zircon (ZrSiO4) by DFT (r2SCAN) => shear modulus μ 106 GPa, modulus of elasticity in tension 276 GPa; vs observed: shear modulus = 109.3 GPa (single crystal, 295 K, Voigt-Reuss-Hill average of measured adiabatic elastic constants), Young's modulus = 226 GPa (zircon, ceramic, 293 K, sintered thin rods)
triclinic K5CaNi6O12 (P1) by r2SCAN+U => shear modulus μ 27 GPa, modulus of elasticity in tension 72 GPa
cubic Cs2TlPbF6 (Fm-3m) by r2SCAN+rVV10 => shear modulus μ 18 GPa, modulus of elasticity in tension 49 GPa
Sc2S3 (Fddd) by r2SCAN+rVV10 => shear modulus μ 43 GPa, modulus of elasticity in tension 106 GPa
orthorhombic Cs4Cu2Cd5S8 (Pnc2) by DFT (r2SCAN) => shear modulus μ 11 GPa, modulus of elasticity in tension 29 GPa
monoclinic FeCoGe2 (P21) by DFT (r2SCAN) => shear modulus μ 83 GPa, modulus of elasticity in tension 209 GPa
cubic LaMn7O12 by DFT (r2SCAN) => shear modulus μ 81 GPa, modulus of elasticity in tension 214 GPa
orthorhombic VWC (P21212) by DFT (r2SCAN) => shear modulus μ 163 GPa, modulus of elasticity in tension 415 GPa
orthorhombic Sc2NbCo2 (Immm) by DFT (r2SCAN) => shear modulus μ 41 GPa, modulus of elasticity in tension 109 GPa
rhombohedral Y4N3 (R-3m) by DFT (r2SCAN) => shear modulus μ 64 GPa, modulus of elasticity in tension 161 GPa
rhombohedral Zr8Al4C11 (R-3m) by DFT (r2SCAN) => shear modulus μ 156 GPa, modulus of elasticity in tension 376 GPa
rhombohedral SbBO3 (R-3c) by DFT (r2SCAN) => shear modulus μ 46 GPa, modulus of elasticity in tension 123 GPa
Ag2HgO2 (P21/c) by r2SCAN+rVV10 => shear modulus μ 12 GPa, modulus of elasticity in tension 34 GPa
cubic LiBeP (F-43m) by r2SCAN+rVV10 => shear modulus μ 63 GPa, modulus of elasticity in tension 150 GPa
cubic ThNiPb (F-43m) by DFT (r2SCAN) => shear modulus μ 51 GPa, modulus of elasticity in tension 131 GPa
ZrO2 (Pca21) by DFT (r2SCAN) => shear modulus μ 107 GPa, modulus of elasticity in tension 273 GPa; vs observed: ZrO2 (monoclinic, P21/c): shear modulus = 96.5 GPa; ZrO2 (phase not stated): Young's modulus = 207 GPa (ceramic, typical value)